At the DFT-r2SCAN level, CoRu (No. 166) (remark: not the ground state; doubtful) shows a formation energy per atom of 0.23 eV atom⁻¹. According to r²SCAN+rVV10, SnZrO3 (P4mm) has a computed direct band gap of 2.347 eV. According to MACE-MPA-0 (machine-learned potential), rhombohedral Sb (R-3m) (at 6 GPa) (remark: doubtful) has a volume of 27.1 Å3/atom. In the lab, Sb (R-3m) at ambient pressure shows a volume of 30.21 Å³/atom (299 K, diffraction). At the PBE+U level, VLiOF3 (No. 4) shows a unit-cell parameter a of 5.391 Å, a unit cell dimension b of 5.303 Å, a unit-cell edge length c of 5.827 Å and a β (conventional cell) of 116.1 degrees. At the GFN1-xTB (tight binding) level, CuCl2 (No. 123) shows an elastic tensor component C44 of -2.93 GPa. At the DFT-r2SCAN level, RbB2C6 (Amm2) (remark: doubtful: it includes the strain energy of another functional's geometry) shows a formation energy per atom of -0.09 eV atom⁻¹. According to DFT-PBEsol, CSi2 (No. 164) has a volume of 12.7 Å3/atom. According to DFT-PBEsol, ordered Hf0.25Ti0.75O2 (No. 71) ((001)-plane biaxial strain: +1.5%) (remark: without LO-TO splitting) has a highest phonon wavenumber at q = 0 (without LO–TO splitting) of 782 cm⁻¹. According to DFT-PBEsol, VLi7As4 (No. 15) has a me* of 1.54 m₀. According to DFT-r2SCAN, SnIn4Ag5 (No. 8) ((010)-plane biaxial strain: +1%) has a unit-cell parameter a of 19.63 Å, a unit cell dimension b of 3.058 Å, a unit-cell edge length c of 7.269 Å, a mass density of 8.510 g cm⁻³, a mean nearest-neighbour distance of 2.918 Å and a shortest In–neighbor distance in the first coordination shell of 2.895 Å. At the EAM (force field) level, FeCu (No. 187) shows an elastic tensor component C44 of 25.94 GPa, a Hill-averaged Poisson ratio of 0.385, a longitudinal sound velocity vl (polycrystalline) of 4.634 km s⁻¹, a vt (polycrystal) of 2.005 km s⁻¹ and an elastic-constant Debye temperature TD of 295.0 K. According to DFT-PBE, TiMgO3 (No. 161) (at the lattice parameters of MgHfO3) has a mean nearest-neighbour distance of 1.927 Å and a ⟨d⟩ from the Ti site to its 6 NNs of 2.081 Å. At the PET-OMat-S+D3(BJ) (machine-learned potential) level, t-Se ((10-10)-plane biaxial strain: -2.4%) shows a strain energy of 4.173 meV per atom and an avg. in-plane stress (+ = tension) of -1.079 GPa. At the DFT-r2SCAN level, GeSiO4 (Cc) (on the lattice of SnSiO4) shows a computed energy gap of 4.89 eV. According to DFT-r2SCAN, La3TiSc2O9 (Cmmm) has a density of states N(E) averaged over approximately EF ± 0.4 eV of 0.402 states/eV per atom, a spin polarization near EF of 34.52 % and a maximum atom-resolved spin moment of 0.527 μ_B. At the MACE-MPA-0 (machine-learned potential) level, WSTe (No. 187) (remark: doubtful: it includes the strain energy of another functional's geometry) shows a formation energy per atom of -0.35 eV atom⁻¹. According to revPBE, PdRuGe2 (No. 4) (remark: doubtful: it includes the strain energy of another functional's geometry) has a formation energy per atom of -0.29 eV atom⁻¹. At the DFT-r2SCAN level, Pt3Co3FeMn (No. 99) shows a density of states N(E) averaged over approximately EF ± 0.2 eV of 0.679 states/eV per atom, a spin polarization near EF of -56.87 % and a maximum atom-resolved spin moment of 3.953 μ_B. According to PET-OMat-S (machine-learned potential), Na4SeSO8 (No. 22) (uniaxially strained by -1.2% along [100]) has a strain energy of 0.328 meV per atom and a uniaxial stress (tension positive) of -0.663 GPa. According to PET-MAD-S 1.6 (machine-learned potential), Cs2TlLaCl6 (Fm-3m) has a formation energy per atom of -2.26 eV atom⁻¹. At the MACE-MPA-0 (machine-learned potential) level, ordered VSe1.5Te0.5 (No. 31) (remark: doubtful: it includes the strain energy of another functional's geometry) shows a formation energy per atom of -0.58 eV atom⁻¹. According to DFT (LDA), Ta6ZrC7 (Immm) has a density of states N(E) averaged over approximately EF ± 0.4 eV of 0.308 states/eV per atom. According to DFT-HSE06, an ultrathin sheet of PtSe2 (uniaxially strained in-plane by +2.4%, normal to a shortest lattice vector) has a computed direct band gap of 2.058 eV. At the AM05 level, ordered InP0.8As0.2 (No. 160) shows a volume of 26.5 Å3/atom. At the PBEsol+U level, VNb2TaO10 (No. 6) (under uniaxial strain of +2% in the [010] direction, other dimensions fixed) (remark: doubtful: the differences between the cells may be largely numerical noise or rounding) shows a hole effective mass mh* harmonically averaged over directions of 2.416 m₀. At the DFT-PBEsol level, CrTaN2 (No. 44) shows a volume of 9.3 Å3/atom. According to DFT-r2SCAN, Ag (No. 166) (uniaxially strained by +1.5% along [1-100]) (remark: doubtful) has a strain energy of 1.148 meV per atom. At the DFT-HSE06 level, Ge2Y2Te5 (No. 164) shows a computed energy gap of 1.32 eV. According to DFT-PBEsol, NbN (P63mc) has a density of states N(E) averaged over approximately EF ± 0.2 eV of 0.290 states/eV per atom, a ⟨vF⟩ of 3.292 10⁵ m/s and a ΔE relative to P63/mmc (form 1) of 264.6 meV per atom. According to MACE-MPA-0 (machine-learned potential), TaAlCa2O6 (No. 123) has a min. optical phonon freq. at Γ (imag. as negative) of 14.12 cm⁻¹. At the DFT-PBE level, CSi5N8 (No. 82) shows a computed direct band gap of 2.572 eV. At the DFT-r2SCAN level, half-Heusler MgCuBi (F-43m) (+2.25% biaxial strain in the (110) plane) shows a density of states N(E) averaged over approximately EF ± 0.2 eV of 0.169 states/eV per atom, a ⟨vF⟩ of 7.138 10⁵ m/s, a strain energy of 8.211 meV per atom and an avg. in-plane stress (+ = tension) of 2.544 GPa.